Simulation summary

crystal	space group	case	method	remark	calculated energy gap [eV]	measured
MoNbSSe3	No. 156	-	PBE+D3(BJ)	-	0.00	-
gallium monoarsenide	No. 205	on the lattice of InAs	B3LYP	doubtful: the run may have ended in a false, metastable or unconverged electronic or spin state	0.53	unstrained GaAs (F-43m): band gap 1.42 eV (300 K, bulk)
Hf3S4Se2	No. 164	P-3m1 order with 33% unlike pairs	HSE06@PBE	-	1.32	-
CGe8Pb3	No. 6	on the lattice of Sn3Ge8C	DFT (LDA)	-	0.00	-
AlGa3P4	No. 215	-2.4% biaxial strain in the (001) plane	GW (G0W0@PBEsol)	-	1.79	-
AuCuSn8	No. 21	+1% uniaxial strain along [010]	DFT (LDA)	-	0.00	-
Mg3PSb	No. 156	-	PBE0@PBE	-	1.82	-
MoSTe3Ti	No. 156	-	GW (G0W0@PBE)	doubtful: the step to a band edge, which was taken from another method's bands, may not hold here	0.17	-
HfZrO4	P-4m2	-1.2% biaxial strain in the (001) plane	DFT-PBEsol	-	4.28	-
pyrochlore lutetium dititanate	No. 227	at 8 GPa	DFT-PBEsol	-	2.55	-
LaLu2O6Y	No. 123	-	HSEsol	-	2.87	-
SnPt2MoS8	Cm	-	DFT-HSE06	-	0.00	-
Tl2As2SnS6	P-3	+0.5% uniaxial strain along [0001]	HSE06@PBE	-	1.68	unstrained Tl2As2SnS6 (P-3): optical gap 1.68 eV (at an unstated temperature, by diffuse reflectance)
SrMg2N2	P4mm	-	B3LYP	-	2.65	-
InS	P63/mmc	-	DFT-HSE06	-	1.74	InS (orthorhombic, Pnnm): band gap 2.11 eV (single crystal, 10 K, optical absorption)
chalcopyrite CdSnAs2	I-42d	-	DFT (LDA)	-	0.00	band gap 0.26 eV (chalcopyrite, 0 K)
Al2SeTe	No. 123	-	TPSS	-	0.00	-
PtSe6Zr2	-	free-standing 2D crystal	DFT (LDA)	-	0.54	-
Al2GaInN4	No. 156	-	PBE+D3	-	1.16	-
Al2HfO6Sr	No. 155	-	rSCAN	-	4.30	-
pyrite-type magnesium ditelluride	No. 205	-0.75% biaxial strain in the (111) plane	DFT-PBE	-	1.10	-
Cd5PbS3Se3	No. 8	-	DFT (LDA)	-	0.61	-
Mo4S5Se3	No. 6	-0.8% biaxial strain in the (001) plane	GFN1-xTB (tight binding)	-	1.49	-
AlBN6Sc4	No. 156	on the lattice of Ga4AlBN6	DFT-PBEsol	-	2.16	-